Computed values

MnCd2S3 [P63mc, #186], (11-20)-plane biaxial strain: +1% | GGA-PBEsol (remark: not the ground state) | largest spin moment on one atom: 4.255 μB | energy relative to the unstrained cell: 1.171 meV/atom | mean in-plane stress, positive in tension: 0.809 GPa
TiCrNaS4 [Cm, #8], pressure: 2.5 GPa | GGA-PBEsol | largest spin moment on one atom: 2.518 μB
LiSrCuCl6 [P312] | r²SCAN+D4 | largest spin moment on one atom: 0.820 μB
AgMnInS3 [P1], +2% biaxial strain in the (001) plane | HSE | largest spin moment on one atom: 4.458 μB | energy relative to the unstrained cell: 5.028 meV/atom | mean in-plane stress, positive in tension: 1.673 GPa
NiMgO2 [I41/amd, #141], +2% equibiaxial strain in (001), other strain components zero | HSE (remark: not the ground state) | largest spin moment on one atom: 1.752 μB | energy relative to the unstrained cell: 9.648 meV/atom | mean in-plane stress, positive in tension: 7.919 GPa
ErCsS2 [R-3m, #166] | PBEsol+U | largest spin moment on one atom: 2.936 μB
KGdTe2 [R-3m], +0.8% uniaxial strain along [0001] | HSE | largest spin moment on one atom: 7.069 μB | energy relative to the unstrained cell: 0.268 meV/atom | uniaxial stress, positive in tension: 0.296 GPa
Cu2MoBr6 [R-3], +2.4% biaxial strain in the (0001) plane | HSE06+D3(BJ) | largest spin moment on one atom: 1.676 μB | energy relative to the unstrained cell: 6.058 meV/atom | mean in-plane stress, positive in tension: 1.526 GPa
sodium nickel oxide [P21/c, #14], applied [100]–[010] shear of +3% | r²SCAN+rVV10 | largest spin moment on one atom: 0.864 μB | energy relative to the unstrained cell: 1.785 meV/atom | shear stress: 1.966 GPa [experiment: unstrained NaNiO2 (monoclinic Jahn-Teller distorted layered structure, C2/m): ordered moment 1 μB (powder, for Ni, neutron diffraction)]
tetragonal rutile vanadium dioxide | HSE12s | largest spin moment on one atom: 0.883 μB
IrSc4Mg3 [P4/mmm, #123] | PBEsol+SOC (remark: doubtful) | largest spin moment on one atom: 0.038 μB
AlCr3 [Fm-3m, #225] | r²SCAN (remark: doubtful) | largest spin moment on one atom: 2.802 μB
AlNi2AgO4 [I-42m, #121], +2.4% equibiaxial strain in (110), other strain components zero | GGA-PBEsol | largest spin moment on one atom: 1.498 μB | energy relative to the unstrained cell: 12.19 meV/atom | mean in-plane stress, positive in tension: 6.703 GPa
NaFe2BiO6 [R3] | HSE | largest spin moment on one atom: 3.999 μB
Mg2CuAs2O8 [P-1, #2] | PBEsol+SOC | largest spin moment on one atom: 0.607 μB | largest orbital moment on one atom, in size: 0.095 μB
LiFeBa2 [R3m, #160] | r²SCAN | largest spin moment on one atom: 3.184 μB
cubic spinel V2MgO4, -1.6% uniaxial deformation along [001] | HSE (remark: not the ground state) | largest spin moment on one atom: 1.865 μB [experiment: V2MgO4 (Fd-3m): ordered moment 0.47 μB (for V, the component along c, at a low temperature, by neutron diffraction, on a single crystal)]
AuFeF6 [R-3, #148], (10-10)-plane biaxial strain: +0.8% | HSE | largest spin moment on one atom: 4.188 μB | energy relative to the unstrained cell: 0.360 meV/atom | mean in-plane stress, positive in tension: 0.508 GPa
CrCoCu2O4 [C2/m, #12], +2.4% equibiaxial strain in (001), other strain components zero | HSE | largest spin moment on one atom: 2.855 μB
CoMnZrGe [F-43m, #216], with the lattice vectors of TiMnCoGe | GGA-PBEsol | largest spin moment on one atom: 0.000 μB
stannite SnCoAg2S4 | r²SCAN+rVV10 | largest spin moment on one atom: 2.433 μB
Ni3TeO6-type ScSbMn2O6 | r²SCAN (remark: not the ground state) | largest spin moment on one atom: 4.325 μB [experiment: ordered moment 4.62 μB (for Mn, 4 K, neutron powder diffraction)]
CsNa2CeCl6 [R3] | HSE | largest spin moment on one atom: 0.985 μB
CoO [P42/mmc], on the lattice of CrO | r²SCAN | largest spin moment on one atom: 2.592 μB [experiment: unstrained CoO (rock salt, Fm-3m): ordered moment 3.8 μB (for Co)]
CoK2F2Br2 [C2/m, #12], (001)-plane biaxial strain: -1% | r²SCAN+rVV10 | largest spin moment on one atom: 2.550 μB | energy relative to the unstrained cell: 0.751 meV/atom | mean in-plane stress, positive in tension: -0.570 GPa
MnBaSO [P21/m, #11], (010)-plane biaxial strain: +2% | PBEsol+U | largest spin moment on one atom: 4.412 μB
AuO2F6 [P-1, #2], pressure: 3 GPa | HSE06+D3(BJ) | largest spin moment on one atom: 0.313 μB
Li3RhO4 [Cmmm], +2% biaxial strain in the (010) plane, other dimensions held | DFT-LDA | largest spin moment on one atom: 0.919 μB
BaCo2F6 [P-31m], +1.6% uniaxial strain along [11-20] | AM05+U | largest spin moment on one atom: 2.802 μB
Ni7Co [Fm-3m, #225] | PBEsol+SOC | largest spin moment on one atom: 1.682 μB | largest orbital moment on one atom, in size: 0.091 μB
Fe3Sr2O5 [Cmmm, #65], with the lattice vectors of Sr2Cu3O5 | HSE (remark: doubtful: it relaxed to a cell whose proportions differ from the given one's by over 8%) | largest spin moment on one atom: 3.504 μB
CrSiTe3 [R-3], +0.8% uniaxial strain along [1-100] | HSE06+D3(BJ) | largest spin moment on one atom: 3.365 μB [experiment: unstrained CrSiTe3 (layered rhombohedral, R-3): ordered moment 2.86 μB (single crystal, for Cr, 2 K, dc magnetization)]